Simulation summary

intermetallic Hf2Pd2In (P4/mbm); DFT (PBE); formation energy per atom: -0.62 eV atom⁻¹
SnTe (Pnma); HSEsol; formation energy per atom: -0.27 eV atom⁻¹ [experimental value: SnTe (Fm-3m): formation enthalpy -60.67 kJ/mol (298 K, mass spectrometry of the vapour)]
magnesium nickel antimonide (MgNi2Sb) (Fm-3m); r2SCAN meta-GGA; formation energy per atom: -0.20 eV atom⁻¹
Lu2H2TeSe (P3m1); vdW-DF-cx; formation energy per atom: -1.24 eV atom⁻¹
Th2BaSeS4 (I4/mcm); r2SCAN meta-GGA; formation energy per atom: -2.27 eV atom⁻¹
Si2B7N9 (R3m); DFT (PBE); formation energy per atom: -1.09 eV atom⁻¹
η-Sn4Au (Ccce); r2SCAN meta-GGA; formation energy per atom: 0.03 eV atom⁻¹ [experimental value: Sn4Au (η, Aea2): formation enthalpy -38.7 kJ/mol, or -0.0802 eV/atom (273 K)]
nickel vanadium oxide (NiVO4) (C2/c); r2SCAN+U; formation energy per atom: -1.70 eV atom⁻¹
barium lanthanum cobalt arsenide (BaLaCo4As4) (P4/mmm); r2SCAN meta-GGA; formation energy per atom: -0.69 eV atom⁻¹
Tl4SnSe3 (I4/mcm); r2SCAN+rVV10; formation energy per atom: -0.41 eV atom⁻¹
S2O3F4 (P1); r2SCAN+D4; formation energy per atom: -1.58 eV atom⁻¹
intermetallic TiMnGa (Imma); r2SCAN meta-GGA; formation energy per atom: -0.34 eV atom⁻¹